First-principles data

Calculations on the (010) surface of IrPtGe2 (Pmn21) (11.0 Å film) with PBEsol yield a density of states within about 0.2 eV of the Fermi level of 0.511 states/eV per atom.

With PBEsol, we obtain for the neutral aluminum vacancy (V_Al) (4-fold site) in Al2NP (R3m) (under -1.5% of biaxial strain in the (0001) plane (on the ordered crystal's own axes), 28-atom cell, from the pure elements) a defect formation energy of 1.00 eV.

Calculations on the (11-20) surface of NiTeSe (P3m1) (7.4 Å film) with LDA yield a density of states within about 0.2 eV of the Fermi level of 0.634 states/eV per atom.

With MACE-MPA-0+D3(BJ) (machine-learned potential), we obtain for the neutral gallium vacancy (V_Ga) (site 2 of 2) in 2H epsilon-GaSe (32-atom cell, Se-rich) a defect formation energy of 1.30 eV.

Calculations on the (0001) surface of alpha-quartz SiO2 (9.1 Å film) with PW91 yield an ionization potential of 8.45 eV. In the lab, SiO2 (amorphous) shows an ionisation energy of 9.4 eV.

With r2SCAN, we obtain for FeNi2 (P2/m) a net moment of 1.42 μB per atom. As measured, FeNi2 (alloy, Fm-3m) has a saturation moment per atom of 1.444 μB (2 K, SQUID).

With RPBE, we obtain for the (100) surface of θ-Al2O3 (C2/m) (17.4 Å film) an electron affinity of 2.42 eV. Experiment gives Al2O3 (phase not stated) an electron affinity of 1.92 eV.

With r2SCAN, we obtain for neutral antisite sulfur on the selenium sublattice (S_Se) (next to 3 Cd and 1 Zn) in CdZn5S3Se3 (P3m1) (36-atom cell) a theoretical widest gap near the Fermi level of 1.577 eV and a theoretical gap between filled and empty levels of 1.577 eV.

Calculations on a neutral As-on-Sb antisite in In2AsSb (R-3m) (28-atom cell) with PBE yield a mean outward shift of the defect site's first shell of neighbours of -0.153 Å and a largest shift of a host atom of 0.156 Å.

With PBEsol, we obtain for the neutral yttrium vacancy (V_Y) (site 1 of 2) in Sc2Y3AlN6 (P2/m) (24-atom cell) (remark: doubtful: the moment doesn't fit the electron count, so bands are partly filled on this k-mesh) a theoretical widest gap near the Fermi level of 0.476 eV and a theoretical gap between filled and empty levels of 0.000 eV.

Calculations on the neutral oxygen vacancy (V_O) (site 6 of 6) in ordered Hf0.25Zr0.75O2 (Pmm2) (24-atom cell, from the pure elements) with SevenNet-0 (machine-learned potential) yield a defect formation energy of 6.04 eV.

With PBE+D3(BJ), we obtain for ordered InTe0.25Se0.25S0.5 (P3m1) a density of 5.212 g/cm³, a mean distance to the nearest neighbour of 2.650 Å, a lattice constant a of 4.036 Å, a lattice constant c of 16.49 Å, a mean distance from Se to its 3 nearest neighbours of 2.655 Å and a mean distance from Te to its 3 nearest neighbours of 2.797 Å.

With PBEsol, we obtain for a nitrogen atom occupying an oxygen lattice site (N_O) (site 2 of 3) in GeSi2O6 (C2) (4.17% N) a net spin moment of the cell of 1 μB and a largest spin moment on one atom of 0.555 μB.

Calculations on MgO (P42/mnm) with PBEsol+D3 yield a theoretical band gap of 3.28 eV. Measurements on MgO (Fm-3m) find a band gap of 7.8 eV.

With MS2, we obtain for a two-dimensional crystal of ordered Ba0.5Sr0.5HfSe6 (remark: doubtful) a density of states within about 0.4 eV of the Fermi level of 0.295 states/eV per atom.

With HSEsol, we obtain for a two-dimensional crystal of α-V2O5 (1 layer) an electron affinity of 6.28 eV. Experiment gives V2O5 (Pmmn) an electron affinity of 6.46 eV.

Calculations on AlN with r2SCAN+D4 yield a volume of 10.3 Å³ per atom. Experiment gives it a volume of 10.43 Å³/atom (diffraction).

With PBEsol, we obtain for a selenium atom occupying a tellurium lattice site (Se_Te) in α-GeTe (R3m) (1 in 16) a lattice constant a of 4.141 Å, a lattice constant c of 10.42 Å, a mean distance from the doped site to its 6 nearest neighbours of 2.901 Å and a change in volume per atom of -0.799 %.

With SevenNet-0 (machine-learned potential), we obtain for Cs2PdHgICl5 (I4mm) a volume of 35.0 Å³ per atom.

Calculations on a magnesium atom occupying a zinc lattice site (Mg_Zn) (site 3 of 3) in CoZn3O4 (Pm) (1 in 12) with PBEsol yield a substitution energy of -2.38 eV.

Calculations on KO3Cl phase II (R3m) with r2SCAN+D3(BJ)-ATM yield a volume of 15.8 Å³ per atom. In experiments on KO3Cl (P21/m), the volume is 17.05 Å³/atom (diffraction).

With EAM (force field), we obtain for the (11-20) surface of AgAl (P-6m2) (8.9 Å film) a surface energy of 1.12 J/m².

With PBEsol, we obtain for a bismuth atom occupying a silicon lattice site (Bi_Si) in ordered Ni2Ge0.5Si0.5 (Pmn21) (1 in 4) a lattice constant a of 3.827 Å, a lattice constant b of 5.031 Å, a lattice constant c of 7.224 Å, a mean distance from the doped site to its 10 nearest neighbours of 2.617 Å and a change in volume per atom of 4.995 %.

With PW91, we obtain for AlBN2 (P-4m2) a volume of 8.2 Å³ per atom.

With r2SCAN+D3(BJ), we obtain for a silicon atom occupying a phosphorus lattice site (Si_P) in Pd3P2S8 (P-3m1) (1 in 4) a lattice constant a of 6.840 Å, a lattice constant c of 7.154 Å, a mean distance from the doped site to its 4 nearest neighbours of 2.127 Å and a change in volume per atom of -1.837 %.

Calculations on the (0001) surface of Tl (P63/mmc) (11.1 Å film) with r2SCAN (remark: doubtful: it includes the strain energy of another functional's geometry) yield a surface energy of 0.33 J/m². In experiments on Tl (phase not stated), the mean surface energy is 0.56 J/m² (553 K).

Calculations on a (001) surface slab of ZrSb (about 8 Å thick) with r2SCAN yield a density of states within about 0.2 eV of the Fermi level of 0.449 states/eV per atom.

Calculations on the (10-10) surface of Hf2ZrC3 (P-3m1) (8.5 Å film) with r2SCAN (remark: doubtful: it includes the strain energy of another functional's geometry) yield a surface energy of 4.23 J/m².

Calculations on the (10-10) surface of Pb2CdS2Se (P-3m1) (10.7 Å film) with PBEsol yield a surface energy of 0.46 J/m².

Calculations on the (11-20) surface of wurtzite ZnS (3.8 Å film) with r2SCAN yield a mean distance to the nearest neighbour of 2.244 Å, a distance between the film's outermost nuclei of 2.146 Å and a shortest distance between two atoms of 2.244 Å.

With PBE, we obtain for the (010) surface of HfNbC2 (Pmmn) (9.1 Å film) a mean distance to the nearest neighbour of 2.197 Å, a distance between the film's outermost nuclei of 6.910 Å and a shortest distance between two atoms of 2.074 Å.

With PBEsol, we obtain for a sheet of Hf3ZrS8 an electron affinity of 5.22 eV.